Simulation summary

According to PBE, Cu2ZnSnS4 in I-42m (-2% uniaxial strain along [001]) has an E_strain of 1.307 meV/atom and a σ (uniaxial, tension positive) of -0.971 GPa.
According to LDA, CoTe2 in P-3m1 has a V/N of 21 A^3/atom. Measurements on CoTe2 (Pnnm) find a volume of 21.60 Å³/atom (diffraction).
At the SevenNet-l3i5 (machine-learned potential) level, Mg₄TiSiO₈ in P3m1 shows a ΔHf of -2.8 eV per atom.
At the B3LYP level, Sr2TiGeO6 in Fm-3m shows a calculated minimum direct band gap of 4.734 eV.
At the PET-OMat-S (machine-learned potential) level, Ga in Cmce shows a V/N of 20 A^3/atom. When it is measured, the volume is 19.47 Å³/atom (diffraction).
According to PBE, α-Si₃N₄ in P31c (+0.8% biaxial strain in the (11-20) plane) has a lattice constant a of 7.845 angstrom, a unit-cell edge length c of 5.705 angstrom, a ρ of 3.085 g/cc, a mean NN distance of 1.745 angstrom, a minimum first-shell coordination distance d_min of Si of 1.739 angstrom and a longest Si bond length in the first coordination shell of 1.769 angstrom. As measured, unstrained Si3N4 (α, P31c) has a = 7.75, c = 5.618 Å and a density of 3.18 g/cm³ (ceramic, sintered).
According to rev-vdW-DF2, NiMo in P6̄m2 has a V/N of 13 A^3/atom.
At the MACE-MPA-0 (machine-learned potential) level, InAlAsBi in P3m1 (remark: without LO-TO splitting) shows a highest optical phonon frequency at Γ of 267 cm⁻¹.
At the PET-OMat-S (machine-learned potential) level, Na₂H₂PCl in Pm shows a min. optical phonon freq. at Γ (imag. as negative) of -2176 cm⁻¹.
According to PET-OMat-S+D3(BJ) (machine-learned potential), Rh2O3(II)-type Al₂O₃ has a V/N of 8 A^3/atom. As measured, Al2O3 (R-3c) has a volume of 8.49 Å³/atom (298 K, diffraction).
According to PBE, ordered BaZr₀.₅Ti₀.₅O₃ in Amm2 has a V/N of 14 A^3/atom.
At the r²SCAN level, Li2PNO2 in Cmc21 (+2% biaxial strain in the (010) plane) shows an E_strain of 5.068 meV/atom and a mean in-plane stress (negative in compression) of 4.154 GPa.